Computed values

formula; space group; system; lab value; method; remark; computed band gap [eV]
tetragonal Na2MnGe2Se6; I4/mcm; -; optical gap = 1.93 eV (an indirect gap, at an unstated temperature, by UV-vis-NIR spectroscopy); DFT-LDA; -; 0.73
monoclinic Bi2O3; -; at the r2SCAN geometry; band gap = 2.8 eV (α, monoclinic); HISS; -; 3.84
InAs; -; -; band gap = 0.36 eV (sphalerite, at Γ); r2SCAN0; -; 1.26
monoclinic ZnAs2; -; -; band gap = 0.92 eV; rVV10; -; 0.06
orthorhombic CsCdAuS2; Cmme; using the r2SCAN-rVV10 relaxed structure; CsCdAuS2 (phase not stated): band gap = 3.0 eV; DD-RSH-CAM with spin-orbit coupling; -; 3.71
orthorhombic LaScO3; Pnma; at the r2SCAN geometry; band gap = 6.0 eV (onset of optical conductivity); G0W0@r2SCAN, plus r2SCAN's shift by spin-orbit coupling; -; 6.97
crednerite (CuMnO2); -; at the r2SCAN+U geometry; -; G0W0@r2SCAN+U; -; 1.45
tetragonal PbTiO3; -; at the r2SCAN geometry; -; an optimally tuned hybrid with spin-orbit coupling; -; 3.18
orthorhombic La3LuSe6; Pnnm; using the r2SCAN-rVV10 relaxed structure; band gap = 1.26 eV (powder, diffuse reflectance); TASK; -; 1.36
cubic IrAs3; Im-3; -; -; r2SCANh; -; 0.82
orthorhombic BaHo2CuO5; Pnma; -; -; revPBE; 4f levels left out; 0.87
Tl3AsS4; Pnma; -; band gap = 1.8 eV; DFT (PBE); -; 1.73